{"formula": "YLuAl2O6", "sg": "I-42m", "case": "on the lattice of LaLuAl2O6", "xc": "r²SCAN+rVV10", "calculated smallest direct gap [eV]": 4.252}
{"formula": "In2Ga3AlN6", "sg": "P3m1", "xc": "PBEsol", "calculated smallest direct gap [eV]": 0.669}
{"formula": "beta-lithium gallate", "xc": "PBEsol", "calculated smallest direct gap [eV]": 3.258, "observed": "band gap = 5.6 eV (powder, optical band gap)"}
{"formula": "Mg2SiO4", "sg": "P-3m1", "case": "started as C2/m", "xc": "PBEsol", "calculated smallest direct gap [eV]": 4.609, "observed": "Mg2SiO4 (Pnma): optical gap = 8.4 eV (optical absorption and reflectivity)"}
{"formula": "ordered Ba0.5Sr0.5HfO3", "sg": "Imm2", "case": "sheared by +3.38% between the [100] and [010] axes", "xc": "HSE06@PBE", "calculated smallest direct gap [eV]": 5.581}
{"formula": "zinc silicon nitride (ZnSiN2)", "sg": "R3m", "xc": "HSE06@PBE", "calculated smallest direct gap [eV]": 2.204}
{"formula": "lead bromide iodide (PbIBr)", "sg": "P4/nmm", "xc": "HSE06@PBE", "calculated smallest direct gap [eV]": 2.583}
{"formula": "HfZrO4", "sg": "Pc", "case": "+2.25% uniaxial strain along [001]", "xc": "HSE06@PBE", "calculated smallest direct gap [eV]": 5.827}
{"formula": "ordered AlTe0.5Se0.5", "sg": "R3m", "xc": "PBE+D3(BJ)", "calculated smallest direct gap [eV]": 1.292}
{"formula": "Cs2Au4CdS4", "sg": "Ibam", "xc": "vdW-DF-cx", "calculated smallest direct gap [eV]": 2.250}
{"formula": "ordered In0.5Ga0.5S", "case": "sheet", "xc": "PBE", "calculated smallest direct gap [eV]": 1.724}
{"formula": "ZrRuN2", "sg": "R-3m", "xc": "HSE06@PBE", "calculated smallest direct gap [eV]": 1.832}
{"formula": "3C-silicon carbide", "sg": "F-43m", "case": "-1% (001) biaxial strain", "xc": "PBE", "calculated smallest direct gap [eV]": 4.524, "observed": "unstrained SiC (cubic, F-43m): smallest direct gap = 6.0 eV (300 K)"}
{"formula": "ordered Sc0.5In0.5N", "sg": "R-3m", "case": "-3.6% (0001) biaxial strain", "xc": "PBEsol", "calculated smallest direct gap [eV]": 2.611}
{"formula": "ordered GeS0.5Se1.5", "sg": "C2", "case": "+1.6% strain along the [001] axis, no transverse cell relaxation", "xc": "HSE06@PBE", "calculated smallest direct gap [eV]": 2.717}
{"formula": "SnSi6C7", "sg": "R3m", "case": "uniaxial strain ε = +3% along [1-100]", "xc": "PBEsol", "calculated smallest direct gap [eV]": 2.302}
{"formula": "norsethite BaMgC2O6", "sg": "R-3m", "case": "+2.25% (10-10) biaxial strain, out-of-plane dimension fixed", "xc": "HSE06@PBE", "calculated smallest direct gap [eV]": 6.231}
{"formula": "tin dioxide (SnO2)", "sg": "P6222", "xc": "PBE+D3(BJ)", "calculated smallest direct gap [eV]": 2.063, "observed": "SnO2 (rutile, P42/mnm): band gap = 3.5 eV"}
{"formula": "Sc3GaO6", "sg": "R3", "xc": "revTPSS", "calculated smallest direct gap [eV]": 4.661}
{"formula": "Li2ZrTeO6", "sg": "R3", "case": "-0.8% (0001) biaxial strain", "xc": "PBE", "calculated smallest direct gap [eV]": 3.201}
{"formula": "zinc rhodium oxide (ZnRh2O4)", "sg": "Fd-3m", "xc": "HSE06@PBE", "calculated smallest direct gap [eV]": 2.650, "observed": "band gap = 2.1 eV (normal spinel, approximate value, ligand-field gap)"}
{"formula": "cesium cadmium fluoride (CsCdF3)", "sg": "Pm-3m", "case": "fixed CsMgF3 cell", "xc": "HSE03", "calculated smallest direct gap [eV]": 7.722}
{"formula": "SrPbZr2O6", "sg": "Pmm2", "case": "fixed CaPbZr2O6 cell", "xc": "HSE06@PBE", "calculated smallest direct gap [eV]": 4.917}
{"formula": "ScGa2AlO6", "sg": "R3", "xc": "HSE06", "calculated smallest direct gap [eV]": 5.629}
{"formula": "YGa3O6", "sg": "R3", "xc": "HSE06@PBE", "calculated smallest direct gap [eV]": 4.338}
{"formula": "P-gold(I) bromide", "case": "uniaxial strain ε = -1.5% along [100]", "xc": "PBE0@PBE", "calculated smallest direct gap [eV]": 3.131}
{"formula": "Rb3Bi", "sg": "Fm-3m", "case": "2 GPa", "xc": "WC", "calculated smallest direct gap [eV]": 0.691}
{"formula": "ordered Sn0.5Si0.5O2", "sg": "Cmmm", "case": "sheared by +2.25% between the [001] and [010] axes", "xc": "GW (G0W0@PBE)", "calculated smallest direct gap [eV]": 4.306}
{"formula": "B1 cesium chloride", "xc": "PBE0@PBE", "calculated smallest direct gap [eV]": 7.109, "observed": "CsCl (Pm-3m): band gap = 8.3 eV"}
{"formula": "ordered InSe0.75S0.25", "sg": "P3m1", "case": "+1.5% (0001) biaxial strain", "xc": "r²SCAN+D4", "calculated smallest direct gap [eV]": 0.620}
{"formula": "Ga3PAs2", "sg": "Cc", "xc": "PBE0@PBE", "calculated smallest direct gap [eV]": 2.374}
{"formula": "scandium(III) selenide (Sc2Se3)", "sg": "R-3m", "xc": "PBE+D3(BJ)", "calculated smallest direct gap [eV]": 1.721, "observed": "Sc2Se3 (Fddd): band gap = 2.13 eV"}